First-principles data

| crystal | symmetry | case | theory | remark | result | lab value |
|---|---|---|---|---|---|---|
| Fe5Pt | Cmmm | - | v2-sregTM | - | net magnetic moment μ 2.34 Bohr magnetons per atom | - |
| tetragonal Ba2 O6 Sb1 Tl1 | I4/m, tetragonal | pressure: 8 GPa | HSE | - | computed VBM–CBM gap 2.00 eV | - |
| tetragonal Fe1 Pd1 Sc2 | P4/mmm, tetragonal | - | GGA-PBEsol | - | frequency of the lowest Γ-point optical mode (negative values denote imaginary frequencies) 143.2 cm-1 | - |
| monoclinic C1 Ge3 Pb1 Si2 Sn1 | Cm, monoclinic | - | HSE | - | frequency of the lowest Γ-point optical mode (negative values denote imaginary frequencies) 28.90 cm-1 | - |
| tetragonal Cu2 Ni1 | I4/mmm, tetragonal | uniaxially strained by -1.6% along [110] | MEAM (force field) | without LO-TO splitting | maximum zone-center phonon frequency (no LO-TO splitting) 242 cm-1 | - |
| rhombohedral S2 Se1 Zn3 | R3m, rhombohedral | - | vdW-DF-cx | - | computed VBM–CBM gap 1.53 eV | - |
| Ga5P3As2 | Imm2 | - | GGA-PBEsol | - | vL (polycrystal) 5.553 km s⁻¹; polycrystalline transverse sound velocity 3.243 km s⁻¹; Debye characteristic temperature from elastic data 387.6 K | - |
| zinc-blende AlAs | F-43m | +2% biaxial strain in the (111) plane | GGA-PBEsol | without LO-TO splitting | maximum zone-center phonon frequency (no LO-TO splitting) 347 cm-1 | unstrained AlAs (zinc blende, F-43m): highest zone-centre phonon = 363 cm⁻¹ (Raman) |
| trigonal Al1 In2 N1 P2 | P3m1, trigonal | - | HSE | - | formation energy per atom -0.30 eV/atom | - |
| Au5Ni | P4/mmm | - | EAM (force field) | - | bulk modulus B 160 GPa | - |
| cubic Al1 Co1 Nb1 Ni1 | F-43m, cubic | uniaxially strained by -1% along [111] | SevenNet-l3i5 (machine-learned potential) | without LO-TO splitting | maximum zone-center phonon frequency (no LO-TO splitting) 275 cm-1 | - |
| monoclinic ordered Mo₀.₂₅W₀.₇₅O₃ | Pm, monoclinic | - | r²SCAN | doubtful | CBM effective mass 0.41 mₑ | - |
| cubic carbon dioxide | Pa-3, cubic | - | HSE06+D3 | - | computed smallest direct gap 8.572 eV | - |
| monoclinic Br4 Cs1 In2 Tl1 | P2/m, monoclinic | - | GGA-PBEsol | - | Debye characteristic temperature from elastic data 112.7 K | - |
| cubic Pt1 Ti3 | Pm-3n, cubic | - | PET-OMAD-S (machine-learned potential) | - | V/N 15.4 Å³ per atom | volume = 15.91 Å³/atom (diffraction) |
| Nb6CuAg3 | Amm2 | - | r²SCAN | - | V/N 17.2 Å³ per atom | - |